Calculated properties

When Bi3S3O2 (I4/mmm) is measured, the volume is 20.31 Å³/atom (diffraction). Within HSE06+D3(BJ), Bi3S3O2 [I4/mmm] is found to have a V/N of 20 Å³ per atom. Within OFR2, SnCoLa3 [Pm-3m] is found to have a V/N of 29 Å³ per atom. Sn2CuSb [R3m] was studied in r2SCAN, where its V/N equals 24 Å³ per atom. Within LDA, Pt2ZrS5Se [P3m1] is found to have a V/N of 19 Å³ per atom. AuPdSn [Imm2] was studied in HISS+SOC (remark: doubtful: it relaxed to a cell whose proportions differ from the given one's by over 8%), where its V/N equals 19 Å³ per atom. In7PAs6 [R3m] was studied in r²SCAN+D3(BJ)-ATM, where its V/N equals 28 Å³ per atom. Within r2SCAN, Co2ZrBa [P4/mmm] is found to have a V/N of 21 Å³ per atom. Within MACE-MPA-0 (machine-learned potential), Sc3As2Bi [P-3m1] is found to have a V/N of 23 Å³ per atom. ZnCdMg2Te4 [I-42m] was studied in PBEsol, where its V/N equals 32 Å³ per atom. In the lab, PdSi (Pnma) shows a volume of 14.51 Å³/atom (diffraction). Within LDA, PdSi [P213] is found to have a V/N of 14 Å³ per atom. HfZn6O8 [Fm-3m] was studied in PBEsol, where its V/N equals 11 Å³ per atom. SrN2 [I4/mmm] was studied in LDA, where its V/N equals 14 Å³ per atom. Within BEEF-vdW, Ga2AlP2Bi [Imm2] is found to have a V/N of 25 Å³ per atom. Within LDA, Pb2CGe [P-4m2] is found to have a V/N of 23 Å³ per atom. In experiments on AgNCO (R-3) at ambient pressure, the volume is 16.27 Å³/atom (diffraction). Within PET-OMat-S+D3(BJ) (machine-learned potential), trigonal silver fulminate (AgNCO) [R-3] (at p = 12 GPa) is found to have a V/N of 12 Å³ per atom. LaCO3F [P-62m] was studied in LDA, where its V/N equals 12 Å³ per atom. Within r²SCAN+D4, Al3In2N5 [R3m] is found to have a V/N of 12 Å³ per atom. Within PBEsol, GaIn3P4 [Amm2] is found to have a V/N of 25 Å³ per atom. Measurements on VO2 (Pnma) find a volume of 11.21 Å³/atom (diffraction). paramontroseite VO2 [Pnma] was studied in HSE06, where its V/N equals 11 Å³ per atom. Within HISS, NiCoGe2Si2 [R-3m] is found to have a V/N of 13 Å³ per atom. When ZrBa2O4 (I4/mmm) at ambient pressure is measured, the volume is 17.16 Å³/atom (diffraction). K2NiF4-type ZrBa2O4 (at p = 6 GPa) was studied in r²SCAN+D3(BJ), where its V/N equals 16 Å³ per atom. InV3 [P4/mmm] was studied in LDA, where its V/N equals 14 Å³ per atom. Within SevenNet-0 (machine-learned potential), Al2Cu2SO3 [Cm] is found to have a V/N of 11 Å³ per atom. Within GFN1-xTB (tight binding), Ge2Si [I-4m2] is found to have a V/N of 24 Å³ per atom.